Computed values

## gas-phase ion-pair formation e⁻ + AlMe(OiPr) → AlMe⁺ + OiPr⁻ + e⁻
ωB97M-V//ωB97X-D3(BJ) results
remark: not checked against measurements
0 K thermochemical threshold energy: 9.28 eV

## chlorine-on-oxygen substitutional defect in InGaZnO4 (amorphous), at an O site originally bonded to Ga at 1.86 Å, Zn at 1.97 Å, In at 2.21 Å
r2SCAN results
remark: a learned potential made the glass; not checked against measurements; one site in one model
O-vacancy filling reaction energy vs. ½Cl2 (q_empty = 0, q_filled = +1, EF at CBM, favorable below zero): -2.12 eV
O-vacancy filling reaction energy vs. ½Cl2 (q_empty = +2, q_filled = +1, EF at CBM, favorable below zero): -1.92 eV

## γ-InSe, Si interstitial defect (Si(i))
HSE06 results
remark: a lower state may be missing; this method missed its lab check
(2+/0) CTL above the VBM: 0.74 eV
(2+/0) CTL below the CBM: 0.41 eV

## a-In–Ga–Zn–O with cation ratio In:Ga:Zn = 1:3:6, O atom (neighbours Ga at 1.88 Å (which has 4 O), Zn at 1.93 Å (4 O), Zn at 1.95 Å (4 O), In at 2.63 Å (4 O); 3.05 Å from the defect) at an O vacancy (charge +1; the missing O was bonded to 1 In and 2 Zn; nearest metals In at 2.0 Å, Zn at 2.5 Å, Zn at 2.9 Å, Zn at 2.9 Å and Zn at 3.0 Å)
HSE06 on r2SCAN geometries results
remark: not checked against measurements; a learned potential made the glass; it may ionize in a larger cell; this form is never the stable one in HSE06
one-third of the trace of the ¹⁷O hyperfine tensor: -67.4 MHz
¹⁷O HFC tensor principal value of least magnitude: -60.2 MHz
¹⁷O hyperfine coupling Ayy (intermediate-magnitude principal value): -60.3 MHz
¹⁷O hyperfine principal value (largest in magnitude): -81.8 MHz

## amorphous oxide of In and Zn in the atomic ratio 1:1, Zn atom (neighbours O at 1.94, 1.94, 2.03, 2.25 and 2.27 Å; nearest metal Zn at 2.94 Å; 2.42 Å from the defect) at interstitial H (charge +1; as a hydroxyl; nearest metals Zn at 2.4 Å, In at 2.5 Å, Zn at 2.6 Å, In at 2.6 Å and In at 2.7 Å)
HSE06 ΔSCF on r2SCAN geometries results
remark: not checked against measurements; a learned potential made the glass; without the cell's charged background, about 0.2 eV higher per unit of positive charge
Zn 2p chemical shift in binding energy, referenced to the average of all Zn sites in the defect-free film: -0.16 eV

## fluorinated anatase TiO2(101) at 10.3 F/nm², reaction Ti(hfac)2* + F* + Hhfac(g) → Ti(hfac)3* + HF(g) at a top Ti atom (originally bonded to 4 O and 2 F), 1.16 nm² cell
r2SCAN+rVV10 results
remark: not checked against measurements; a state may be metastable; crowded by its periodic images; the last uptake includes an O atom's return to its site
ΔE_uptake of the ligand: 0.32 eV

## Ta [Im-3m], Cl at a vacancy trap site, Cl next to 5 Ta
r2SCAN+rVV10 on rescaled r2SCAN geometries results
remark: not checked against measurements
ZPE-uncorrected E_bind(Cl_i–vacancy) with attraction taken as positive: 3.13 eV
vacancy trap binding energy for the chlorine interstitial (attraction positive, r2SCAN ZPVE included): 3.15 eV

## clean α-Al2O3(0001) surface, ordered monolayer of the thiol C2H6S (R-SH → RS* + H*, R = ethyl, H* on a surface anion), 3.41 molecules per nm², 2 per cell
optB88-vdW on rev-vdW-DF2 geometries results
remark: this kind of calculation missed its lab check; such changes were mostly too negative
ΔΦ (vacuum level shift, no band bending): 1.12 eV

## an isolated pair of neutral Sr and Nb atoms, lowest electronic state found, relative to the separate atoms
scalar-relativistic LDA results
remark: not checked against measurements
energy relative to the separated atoms at R = 0.3 Å: 9621.4 eV
energy relative to the separated atoms at R = 0.35 Å: 6433.0 eV
energy relative to the separated atoms at R = 0.4 Å: 4532.0 eV
energy relative to the separated atoms at R = 0.45 Å: 3278.4 eV
energy relative to the separated atoms at R = 0.5 Å: 2339.2 eV
energy relative to the separated atoms at R = 0.6 Å: 1278.2 eV

## CaIrSn2 [Cmcm], axes a < c < b
r2SCAN results
a-axis lattice constant: 4.327 angstrom
unit-cell edge length b: 10.856 angstrom
unit-cell parameter c: 7.577 angstrom
expt.: a = 4.295, b = 10.795, c = 7.586 Å (X-ray diffraction, on the paper's own axes)

## baddeleyite-type HfO2, vacancy–In complex (v(O)–In(Hf)), charge -1, on the O site with 3 Hf at 2.04 to 2.14 Å, atom: O with 2 Hf at 2.01 to 2.09 Å and 1 In at 2.18 Å, 2.2 Å from the defect
HSE06 ΔSCF on r2SCAN geometries results
remark: such values missed their lab check
oxygen 1s core-electron binding energy minus its value at the same site in the defect-free lattice: -0.67 eV
O 1s XPS chemical shift vs. the mean of all oxygen sites in the defect-free crystal: -0.93 eV

## SiC [P63mc], brittle cleavage on a (0001) plane containing an interstitial hydrogen layer, 4H polytype, 12.2 H per nm² or 1 per primitive cell of the plane, neutral cell, cut between atomic planes 1.89 Å apart, with Si outermost on one side and C on the other
r2SCAN+rVV10 on r2SCAN geometries results
remark: not checked against measurements; may depend on the slab's thickness; the guests by themselves already part the crystal
segregation energy per H atom from the bulk to the relaxed fracture surface (negative for an embrittler): -3.62 eV
relative change in relaxed cleavage energy compared with the pristine crystal: -95.2 %
Griffith work of fracture after relaxation (both fracture surfaces together): 0.358 J m-2

## gaseous IrO(OH)⁺, cation of: hydroxooxoiridium
ωB97M-V//ωB97X-D3(BJ) results
spin multiplicity of the ground state: 2

## Ru [P63/mmc], slip by 1/3[-12-10] on the (10-11) plane
LDA on r2SCAN geometries results
remark: not checked against measurements
unstable stacking fault energy γ_usf with relaxation only normal to the slip plane: 1847 mJ/m²

## vacant O site in amorphous In–Ga–Zn oxide (In:Ga:Zn = 1:2:1), mean over 8 sites with 1 In + 2 Ga around the O site
HSE06 results
remark: a learned potential made the glass; not checked against measurements; the RPA puts such levels lower in energy
depth of the ε(+2/0) transition level below the CBM, after any downhill hop at each charge: -0.30 eV

## antipolar Pbca Hf0.5Zr0.5O2 co-doped with 12.5% Al and 6.25% Ti on the cation sublattice and charge-compensated by 3.12% vacancies on the O sublattice, stress-free, one quasi-random Hf13Zr13Al4Ti2O62 cell
PBEsol results
remark: not checked against measurements; a more distorted form of the stress-free polar phase is lower
total energy relative to the ferroelectric orthorhombic phase (Pca21): 9.7 meV per formula unit

## amorphous In-Ga-Zn oxide (In:Ga:Zn = 2:1:2), O atom (bonded to 1 In and 2 Zn; 2.66 Å from the defect) at interstitial H (charge -1; as H on metal; nearest metals In at 1.8 Å, Zn at 1.8 Å, In at 3.0 Å, Zn at 3.1 Å and Zn at 3.2 Å)
HSE06 on r2SCAN geometries results
remark: such values missed their lab check; a learned potential made the glass; usually not the lowest form at this charge
¹⁷O C_Q: 5.25 MHz

## tetragonal (P42/nmc) Hf0.5Zr0.5O2 with Sc on 3.12% of the cation sites and P on 3.12% of the cation sites, stress-free, one quasi-random Hf15Zr15ScPO64 cell
r2SCAN+rVV10 results
remark: not checked against measurements
K_VRH: 194 GPa
VRH shear modulus: 44 GPa

## HfZrO4 [Pc], interstitial O next to interstitial O, polar orthorhombic phase, Hf and Zr in alternate (001) planes, charge -1, spin 1/2, about C1 symmetry, nucleus: O with 1 O at 2.01 Å, 2 Zr at 2.06 to 2.10 Å and 1 Hf at 2.31 Å, part of the defect, 2.01 Å from the atom with the most spin
HSE06 results
remark: this charge is never the stable one
l = 1 component of the spin population in the atom's PAW sphere: 0.320 electrons

## Ir atom dissolved interstitially in amorphous HfSiO4, charge 0, mean over cells' lowest sites
PBEsol on r2SCAN geometries results
remark: not checked against measurements; a learned potential made the glass
E_sol vs. bulk Ir: 3.98 eV
incorporation energy relative to an isolated Ir atom: -4.40 eV

## bare, unpassivated (110) RuAl, surface Ru atom (bonded to H, 6 Al and 4 Ru; 0.1 Å above the adsorbate-free surface's top heavy atom) beside intact adsorbed SiMe4, coverage 1.00 per nm²
r2SCAN on r2SCAN+rVV10 geometries results
ground-state partial charge on Ru from Bader analysis: -1.71 e
q_Bader(Ru) with the core hole (hole charge included): -1.53 e

## SiO2 [P3121], α-quartz structure, in compression along [2-1-10], other stresses relaxed
r2SCAN results
remark: not checked against measurements
ideal strength in compression (first peak of true stress vs. strain): 14.2 GPa
engineering compressive strain at the ideal compressive strength: 18 %
ideal strength normalized by Young's modulus: 0.188

## pristine Mo(110), B atom (in B2H5; bonded to 3 H and B, and to 3 Mo of the surface) of reacted B2H6 (split into B2H5 (on Mo) and H (on Mo)), coverage 0.89 per nm²
PBEsol ΔSCF on r2SCAN+rVV10 geometries results
remark: its lab check passed, but had no case like this; other products may be lower
B 1s core-electron binding energy (CEBE) from EF on a scale anchored to one measured line: 189.36 eV

## CCHCH2CCCHCHC* → CCHCHCCCH2CC* + H* on Ir(211)
optB88-vdW//rev-vdW-DF2 results
remark: not checked against measurements
surface reaction energy ΔE, each adsorbate in its own cell: -0.04 eV

## 1.5% biaxially compressed SiO2/Si(001), O atom (bonded to 2 Si at 1.63 to 1.69 Å with an angle of 117°; 3.3 Å from the defect's centre; 0.5 Å into the Si from the interface) at a Si dangling bond (backed by three Si, a model of the Pb1 centre) (charge 0; spin moment 1 μB; 1.0 Å into the Si from the interface) in a stack
PBEsol ΔSCF on HSE06 geometries results
remark: atoms' shifts narrowly missed their lab check; one small model of the interface
initial-state O 1s binding energy shift relative to the same atom in the defect-free structure: 0.00 eV
final-state relaxation contribution to the O 1s BE shift vs. the same atom with no defect: -0.03 eV

## Al5W [P6322], Al–vacancy pair on the W sublattice
RPBE results
remark: the same calculation in r2SCAN missed its lab check on diffusion in compounds; its lowest form is Al vacancy plus 2 × Al on W's site
migration barrier in the basal plane: 4.26 eV
sum of defect formation energy and basal-plane migration barrier, stoichiometric crystal at 300 °C: 7.04 eV
migration energy in the basal plane, referenced to the lowest-energy metastable state on the migration path: 3.88 eV
ETS for migration within the ab plane, with the unreconstructed defect as the energy zero: 4.05 eV
migration energy along the c axis: 4.30 eV
activation energy for diffusion along c (formation + migration), stoichiometric crystal at 300 °C: 7.09 eV

## aqueous cleavage of the B-O bond of B(OH)2-OSi(OH)3 (a cluster model of borosilicate glass) by HF with HCl, 3 further explicit waters, etchant at 1 mol/L, its parts already together, associative path
r2SCAN-D4/SMD//B3LYP-D4 results
remark: this method missed its lab check
Gibbs free energy of the reactant complex relative to the separated reactants at 25 °C: 15.6 kJ mol⁻¹
Gibbs free energy difference ΔG at 25 °C of transition state 1 (B-F formation accompanied by H transfer) with respect to the sum of the isolated reactants: 31.0 kJ mol⁻¹
Gibbs energy change from the separated reactants to the first intermediate (adduct) at 25 °C: 20.8 kJ mol⁻¹
ΔG of the second intermediate vs. separated reactants (adduct, 25 °C): 22.7 kJ mol⁻¹
free energy of the third transition state (B-O bond breaking) with respect to the isolated reactants at 25 °C: 29.0 kJ mol⁻¹
G(product complex) − G(separated reactants) at 25 °C: 10.0 kJ mol⁻¹

## gaseous imidazole
binary-encounter-Bethe (BEB) theory on Hartree-Fock orbitals with an ωB97M-V threshold results
remark: not checked against measurements
⟨σ_ion v⟩ for Maxwellian electrons at kT_e = 2 eV: 3.2e-16 m³/s
⟨σ_ion v⟩ for Maxwellian electrons at kT_e = 3 eV: 2.2e-15 m³/s
⟨σ_ion v⟩ for Maxwellian electrons at kT_e = 5 eV: 1.3e-14 m³/s
⟨σ_ion v⟩ for Maxwellian electrons at kT_e = 10 eV: 6.5e-14 m³/s

## rock-salt MgO, O interstitial (O(i)), charge -2, atom: Mg with 7 O at 1.83 to 2.43 Å, 1.8 Å from the defect
PBEsol ΔSCF on r2SCAN geometries results
remark: such values missed their lab check, which had only other elements; the frozen core may make Mg's shifts 10 to 20% too large
Mg 2p BE shift vs. pristine crystal: -1.50 eV

## bare W(110) surface, tricarbonyl(trimethylenemethane)ruthenium adsorbed on a full inhibitor layer of butylphosphonic acid (bound by BuPO3H2 → PC4H10O3* + ½ H2; 5.4 per nm²), less one molecule per cell,, 1.48 nm² cell
optB88-vdW//r2SCAN+rVV10 results
remark: not checked against measurements; the reference layer relaxed to a lower form
E_ads of the molecule (negative = bound): -0.59 eV

## gadolinium-doped tetragonal Hf0.5Zr0.5O2 (space group P42/nmc) with Gd on 6.25% of its cation sites and compensating vacancies on 1.56% of its O sites, clamped to the polar phase's (001) plane at -2% biaxial strain, in its own lowest orientation, one quasi-random Hf15Zr15Gd2O63 cell
LDA results
remark: not checked against measurements; 4f levels left out
calculated energy band gap (counting any defect levels): 3.96 eV

## cyclo[C(CO)CHCHCHCH]* → cyclo[C(C)CHCHCHCH]* + O* on Rh(211)
RPBE//rev-vdW-DF2 results
remark: not checked against measurements
surface reaction energy ΔE, each adsorbate in its own cell: -0.08 eV